When gallium nitride (GaN) is calculated with MACE-MPA-0+D3(BJ) (machine-learned potential), the mean atomic volume is 11.4 Å³ per atom. In experiments on it, the volume is 11.52 Å³/atom (diffraction).
When selenium (Se) (space group No. 152) (uniaxial [11-20] strain of +1%) is calculated with PBE+D3(BJ), the mean atomic volume is 24.6 Å³ per atom. Experiment gives unstrained Se (P3121) a volume of 26.10 Å³/atom (diffraction).
When SrZnNF (space group P4/nmm) is calculated with GGA-PBE, the average ε∞ is 5.452 and the mean long-wavelength refractive index is 2.335.
When yttrium aluminum gallium nitride (YAl2GaN4) (space group No. 65) is calculated with GGA-PBE, the computed electronic band gap is 1.86 eV.
When FePt2Ni intermetallic (space group No. 123) (at a pressure of 3 GPa) is calculated with GGA-PBEsol, the mean density of states in a window of roughly ±0.2 eV centred on EF is 0.830 states/eV per atom, the Fermi-surface average of vF is 3.459 10⁵ m/s, the degree of spin polarisation around EF is -53.86 % and the largest atomic spin magnetic moment is 3.190 μ_B.
We ran PW91 on ordered Ge0.75Sn0.25 (space group No. 115) (remark: doubtful) and found that its mean density of states in a window of roughly ±0.2 eV centred on EF is 0.065 states/eV per atom.
When ordered CdS0.25Se0.5Te0.25 (space group No. 156) (+2% (0001) biaxial strain, out-of-plane dimension fixed) is calculated with GGA-PBEsol (remark: doubtful: the gap is so narrow that the bands may be crossed or inverted), the computed Eg^dir is 0.024 eV.
We ran HSEsol on a two-dimensional structure of rubidium iodide (RbI) and found that its valence band maximum below the vacuum level is 6.41 eV.
We ran GGA-PBE on ordered Ti0.4Zr0.6N (space group No. 166) and found that its mean density of states in a window of roughly ±0.2 eV centred on EF is 0.384 states/eV per atom.
We ran DFT-LDA on magnesium metagermanate ilmenite (uniaxial [11-20] strain of +1.5%, laterally clamped) and found that its electron effective mass m* is 0.34 m_0.
When NaNO2 (space group Imm2) (-0.8% uniaxial strain along [010]) is calculated with GGA-PBEsol, the computed electronic band gap is 2.42 eV. Experimentally, unstrained NaNO2 (Imm2) has an optical gap of 3.14 eV (single crystal, 298 K, approximate, optical absorption edge).
We ran GGA-PBEsol on RbSn2PCl6 (space group P4/mmm) and found that its mean atomic volume is 30.2 Å³ per atom.